{"compound": "Mn3MgSe3Te", "space_group": "P3m1, no. 156", "method": "r2SCAN", "remark": "not the ground state", "formation energy [eV/atom]": -0.94}
{"compound": "Al4CO4", "space_group": "Cmc21", "system": "+1% biaxial strain in the (001) plane, other dimensions held", "method": "PBEsol", "calculated minimum vertical band gap [eV]": 3.765}
{"compound": "chalcopyrite AgInSe2", "space_group": "I-42d", "system": "+0.5% biaxial strain in the (110) plane", "method": "AM05", "calculated Eg [eV]": 0.00, "observed": "unstrained AgInSe2 (chalcopyrite, I-42d): band gap 1.2 eV (298 K)"}
{"compound": "Ni2NbW6Ta3", "space_group": "Immm, no. 71", "method": "HSE06", "remark": "without LO-TO splitting", "highest Γ-point phonon frequency [cm^-1]": 254}
{"compound": "IrBa2O4", "space_group": "I4/mmm, no. 139", "system": "under biaxial strain of +1% in the (110) plane", "method": "r2SCAN", "calculated Eg [eV]": 0.00, "observed": "IrBa2O4 (I4/mmm): band gap 0.11 eV (film, 295 K, optical absorption edge)"}
{"compound": "AlGaSe5", "space_group": "I-4", "system": "at 0.5 GPa", "method": "r2SCAN", "length of lattice vector a [Å]": 7.352, "cell length c [Å]": 6.410, "theoretical density [g/cm3]": 4.711, "mean nearest-neighbour (NN) spacing [Å]": 2.455, "shortest Al–neighbor distance in the first coordination shell [Å]": 2.417, "longest Al–X distance (X = first-shell neighbor) [Å]": 2.417}
{"compound": "Hf5BN4", "space_group": "I4/m, no. 87", "system": "at 1.5 GPa", "method": "vdW-DF3-opt1", "V/N [Å³ per atom]": 11.8}
{"compound": "Ca3MgO4", "space_group": "P-43m, no. 215", "method": "GAM", "calculated Eg [eV]": 2.90}